At the r2SCAN meta-GGA level, InO (space group Pnnm) shows a compression modulus of 19 GPa. At the r2SCAN meta-GGA level, HfTaN (space group P3m1) shows a compression modulus of 245 GPa. According to DFT (PBEsol), Y4CON2 (space group R-3m) has a compression modulus of 142 GPa. According to r²SCAN+rVV10, Cs2CdGeS4 (space group Pca21) has a compression modulus of 28 GPa. According to r2SCAN meta-GGA, LiInS2 (space group P3m1) has a compression modulus of 53 GPa. At the r²SCAN+rVV10 level, γ-In2Se3 shows a compression modulus of 28 GPa. Experimentally, it has a bulk modulus of 28.2 GPa (powder, synchrotron X-ray diffraction to 3 GPa). According to r2SCAN meta-GGA, Ba2Zn5O7 (space group Cmc21) has a compression modulus of 96 GPa. According to r2SCAN meta-GGA, CsHf3Bi4Te (space group P6/mmm) has a compression modulus of 26 GPa. According to r2SCAN meta-GGA, PbSc2O2 (space group I4/mmm) has a compression modulus of 75 GPa. At the r²SCAN+rVV10 level, Ba2AgAs (space group Fm-3m) shows a compression modulus of 37 GPa. According to r²SCAN+U, Mn3FeO4 (space group C2/m) has a compression modulus of 161 GPa. At the r2SCAN meta-GGA level, Be2Mn2Al3Rh5Se16 (space group P2/m) shows a compression modulus of 85 GPa. According to r²SCAN+rVV10, Al4As2S3 (space group Pca21) has a compression modulus of 47 GPa. According to r²SCAN+rVV10, CsAg3Hg2SnAs4Se12 (space group P1) has a compression modulus of 26 GPa. At the r2SCAN meta-GGA level, LaBeSi (space group P63/mmc) shows a compression modulus of 83 GPa. At the r2SCAN meta-GGA level, YWB4 (space group Pbam) shows a compression modulus of 228 GPa. According to r2SCAN meta-GGA, WSi12As6 (space group P-1) has a compression modulus of 64 GPa. At the r²SCAN+rVV10 level, InSiSe3 (space group P-31m) shows a compression modulus of 33 GPa. According to r²SCAN+rVV10, CdIn5S8 (space group F-43m) has a compression modulus of 70 GPa. At the r2SCAN meta-GGA level, Ti2MnNi3Sb3 (space group Amm2) shows a compression modulus of 127 GPa. At the r2SCAN meta-GGA level, Sc5GaGe2 (space group Cmcm) shows a compression modulus of 86 GPa. According to r²SCAN+rVV10, PoTe2 (space group P-3m1) has a compression modulus of 24 GPa. At the r2SCAN meta-GGA level, TiTa3B8 (space group P6/mmm) shows a compression modulus of 304 GPa. According to r²SCAN+rVV10, BiGeSe3 (space group R3m) has a compression modulus of 39 GPa.